Calculated properties

| crystal | symmetry | lab value | functional | remark | electronic thermal conductivity LσT at 300 K (Wiedemann–Franz) [W/(m·K)] | K/G | speed of sound (longitudinal) [km/s] | shear sound velocity [km/s] | average sound velocity [km/s] | Debye temperature θ<sub>D</sub> [K] | minimum lattice thermal conductivity κ<sub>min</sub> [W/(m·K)] |
|---|---|---|---|---|---|---|---|---|---|---|---|
| NbV<sub>2</sub>C<sub>2</sub> | R-3m | - | r²SCAN | metallic, and in good metals electrons carry most of the heat | 43 | 1.84 | 8.00 | 4.49 | 5.00 | 666 | 1.9 |
| Sc<sub>2</sub>AsSe | R-3m | - | r²SCAN | metallic, and in good metals electrons carry most of the heat | 38 | 1.50 | 5.80 | 3.45 | 3.82 | 415 | 0.94 |
| Ti4InGeN2 | P-6m2 | - | r²SCAN | metallic, and in good metals electrons carry most of the heat | 22 | 1.78 | 6.78 | 3.84 | 4.27 | 534 | 1.4 |
| monoclinic cobalt monogermanide | C2/m | CoGe (P213): Debye temperature = 403 K (calorimetric, T^3 term of the low-temperature heat capacity) | r²SCAN | metallic, and in good metals electrons carry most of the heat | 49 | 1.77 | 5.93 | 3.37 | 3.75 | 475 | 1.3 |